ZnN4H8Br2 (C2/m), +2% biaxial strain in the (001) plane, other dimensions held
functional: DFT (LDA)
remark: doubtful
hole effective mass (harmonic mean over directions): 1.403 mₑ

ordered Si₀.₇₅Ge₀.₂₅O₂ (Pmmm), +1% uniaxial strain along [100]
functional: GLLB-SC
calculated band gap: 6.5 eV

LiOH (P4/nmm), -2.4% uniaxial strain along [110]
functional: PBEsol+D3(BJ)-ATM
static dielectric constant: 9

PbCaZr₂O₆ (P4/mmm)
functional: DFT (LDA)
remark: doubtful
hole effective mass (harmonic mean over directions): 1.792 mₑ

rock-salt SnSe (Fm3̄m)
functional: MACE-MPA-0 (machine-learned potential)
remark: doubtful: it includes the strain energy of another functional's geometry
formation energy: -0.4 eV/atom
observed: SnSe (Pnma): formation enthalpy -91 kJ/mol (298 K, thermochemical tables)

MgGeN₂ (P3m1)
functional: DFT-PBEsol
remark: doubtful: the gap is so narrow that the bands may be crossed or inverted
calculated band gap: 0.1 eV
observed: MgGeN2 (Pna21): band gap 4.28 eV (film, optical transmittance)

TiMoCoAu (P4mm), +1.6% biaxial strain in the (001) plane, other dimensions held
functional: DFT-PBE
calculated band gap: 0.0 eV

ZrO₂ (Pbcn)
functional: RPBE
remark: doubtful: it includes the strain energy of another functional's geometry
formation energy: -3.2 eV/atom
observed: ZrO2 (phase not stated): formation enthalpy -1096.7 kJ/mol, or -3.7889 eV/atom

SiO2 (P6322), +2.4% biaxial strain in the (10-10) plane
functional: DFT-PBE
unit cell dimension c: 8.836 angstrom
ρ: 1.963 g/cm^3
mean nearest-neighbour distance: 1.628 angstrom
shortest Si–X distance (X in the first shell): 1.625 angstrom
maximum first-shell bond length around silicon: 1.637 angstrom
(101̄0) out-of-plane strain: -0.274 %
observed: unstrained SiO2 (hexagonal quartz-like): density 2.65 g/cm³; unstrained SiO2 (tridymite, hexagonal P6322): a = 5.05, c = 8.25 Å (high-temperature form, exists 350-465 C)

Ga₂ScBN₄ (Pm)
functional: vdW-DF
effective mass of electrons: 0.29 mₑ

V₂TaNbO₈ (C2/m)
functional: MACE-MPA-0 (machine-learned potential)
lowest q = 0 optical phonon frequency ν_opt (minus sign if imaginary): -65.79 cm-1

HfZrSn₂Se₈ (C2), -1% biaxial strain in the (010) plane
functional: DFT-PBEsol
V/N: 30 Å^3/atom

Ru3Ni2 (P4/mmm)
functional: SevenNet-0 (machine-learned potential)
C44: 48.74 GPa
νH: 0.421
aggregate compressional wave velocity VP: 5.294 km/s
transverse sound velocity vt of the polycrystalline aggregate: 1.952 km/s
θD^el: 282.3 K

TiTaRu₂ (P4/mmm), +1% uniaxial strain along [001]
functional: PET-OMat-S (machine-learned potential)
strain energy per atom: 0.630 meV atom⁻¹
σ (uniaxial, tension positive): 1.423 GPa

Zr₃Co₈Al (R3m)
functional: DFT-PBE
remark: doubtful
magnetic moment: 0.4 μ_B/atom

Al2InGaS6 (P-6m2)
functional: DFT-PBEsol
formation energy: -0.6 eV/atom

InGa₃Al₂As₆ (P3m1)
functional: r2SCAN+rVV10
effective mass of electrons: 0.09 mₑ

MoTe₂, free-standing 2D crystal
functional: CHGNet 0.3.0 (machine-learned potential)
remark: without LO-TO splitting
highest-frequency Γ mode without LO–TO splitting: 257 cm-1

Cd4S3Se (P3m1)
functional: DFT-PBEsol
V/N: 26 Å^3/atom

ordered Ga₀.₅Al₀.₅Sb (R3m), +2.4% biaxial strain in the (0001) plane
functional: DFT-PBEsol
(0001) out-of-plane strain: -1.256 %

TaWMoP₃ (Cm)
functional: LAK
calculated band gap: 0.0 eV

ordered Si₂.₅Ge₀.₅N₄ (Pm)
functional: LAK
calculated band gap: 5.0 eV

VPdTe₂S₂ (P2/m)
functional: DFT-r2SCAN
ρ: 5.917 g/cm^3
mean nearest-neighbour distance: 2.453 angstrom
unit cell dimension a: 5.903 angstrom
cell parameter along the b axis: 3.544 angstrom
unit cell dimension c: 6.395 angstrom
lattice angle β of the conventional cell: 90.09 degrees

CoPtCu (P3m1), +3% biaxial strain in the (0001) plane
functional: DFT-PBE
DOS within ~0.2 eV of EF: 1.086 states/eV per atom
⟨vF⟩: 3.176 10⁵ m/s
spin polarisation in the vicinity of the Fermi level: -64.37 %
largest single-site spin moment (m_max): 1.824 Bohr magnetons
strain energy per atom: 26.74 meV atom⁻¹
average of the two in-plane principal stresses (tension taken as positive): 9.837 GPa

SnSiGe2O8 (P2/m)
functional: rigid-ion Morse (force field)
V/N: 10 Å^3/atom

Mn₅FeSn₂ (Amm2), +2% uniaxial strain along [010]
functional: DFT-PBEsol
DOS within ~0.2 eV of EF: 0.808 states/eV per atom
spin polarisation in the vicinity of the Fermi level: 20.54 %
largest single-site spin moment (m_max): 1.660 Bohr magnetons
strain energy per atom: 3.160 meV atom⁻¹
σ (uniaxial, tension positive): 3.740 GPa

rock-salt BaSe, +0.8% biaxial strain in the (001) plane
functional: rev-vdW-DF2
strain energy per atom: 1.409 meV atom⁻¹
average of the two in-plane principal stresses (tension taken as positive): 0.757 GPa

InTe (P63/mmc), -0.8% uniaxial strain along [11-20]
functional: CHGNet 0.3.0+D3(BJ) (machine-learned potential)
remark: without LO-TO splitting
highest-frequency Γ mode without LO–TO splitting: 176 cm-1

Zr₄TaNbMo₂N₈ (Fmm2), +1% biaxial strain in the (001) plane
functional: DFT-PBEsol
unit cell dimension a: 6.105 angstrom
cell parameter along the b axis: 11.10 angstrom
unit cell dimension c: 10.40 angstrom
ρ: 8.885 g/cm^3
mean nearest-neighbour distance: 2.205 angstrom
shortest Nb–X distance (X in the first shell): 2.197 angstrom

Nb₄MoN₅ (R3̄m), at 5 GPa
functional: PW91
calculated band gap: 0.0 eV

Li₂GeMoO₆ (R3̄), at 6 GPa
functional: DFT-r2SCAN
unit cell dimension a: 4.950 angstrom
unit cell dimension c: 12.96 angstrom
ρ: 5.044 g/cm^3
mean nearest-neighbour distance: 1.884 angstrom
shortest Mo–X distance (X in the first shell): 1.901 angstrom
maximum first-shell bond length around molybdenum: 1.901 angstrom

AlPtCu2 (P2/m)
functional: DFT-PBE
calculated band gap: 0.0 eV